Crystal	Symmetry	System	Theory	Cell volume per atom [Å³ per atom]	measured
Mo3ReS4Se4	Pm	+1.2% biaxial strain in the (001) plane	PBE+D3(BJ)	18.7	-
InGaPAs	P3m1	-	PBEsol	24.0	-
PtCuAl2 intermetallic	P4/mmm	-	r²SCAN	13.8	-
Ca2MgPbGe2	P-4m2	P-4m2 order with 33% unlike pairs	PBEsol	27.7	-
AgInSn	F-43m	-	r²SCAN	26.1	-
vanadium niobium oxide (VNbO4)	I-4m2	-	MACE-MPA-0 (machine-learned potential)	12.9	-
lithium nickel zirconium oxide (LiNiZrO4)	Pmc21	-	PBE+U	10.8	-
lithium mercury oxide (Li6HgO4)	P42/nmc	-	PBE	10.4	-
lanthanum manganese germanide (LaMn2Ge2)	I4/mmm	-1.5% biaxial strain in the (001) plane	PBE	18.1	-
TiSn3S3Se5	P3m1	+1% biaxial strain in the (0001) plane	MACE-MPA-0+D3(BJ) (machine-learned potential)	23.8	-
AuLiGa intermetallic	F-43m	-	LDA	17.6	-
GeSi3O8	P3	-0.8% uniaxial strain along [0001]	rigid-ion Morse (force field)	17.6	-
Sr2Cu3O4Br2	I4/mmm	-0.5% uniaxial strain along [001]	PBEsol	18.0	unstrained Sr2Cu3O4Br2 (I4/mmm): volume 18.22 Å³/atom (diffraction)
CdZnW2O8	P2	at 20 GPa	PET-OMat-S (machine-learned potential)	11.0	-
Co3In2Bi2 intermetallic	C2/m	-	PBEsol	18.4	-
V6ReO12	R-3	-	PBE+U	10.7	-
CoPtNi6 intermetallic	P4/mmm	-	EAM (force field)	11.2	-
CdGeCS	Pmm2	-	PBEsol	17.6	-
LiBiGe2O6	P4/mmm	at 12 GPa	PBE	10.3	-
barium lead tin oxide (Ba2PbSnO6)	P4/mmm	-0.5% biaxial strain in the (001) plane	SevenNet-l3i5 (machine-learned potential)	15.5	-
SnSiGe2	R3m	+1.6% biaxial strain in the (0001) plane	LDA	24.8	-
tin germanide (SnGe)	P63mc	-	r²SCAN	28.7	-
antiferrodistortive EuTiO3	-	+2.4% biaxial strain in the (001) plane	MACE-MPA-0 (machine-learned potential)	12.6	unstrained EuTiO3 (Pm-3m): volume 11.91 Å³/atom (diffraction)
niobium molybdenum tin sulfide (NbMoSn2S8)	Pmm2	+1.5% biaxial strain in the (010) plane	PBE+D3(BJ)	20.8	-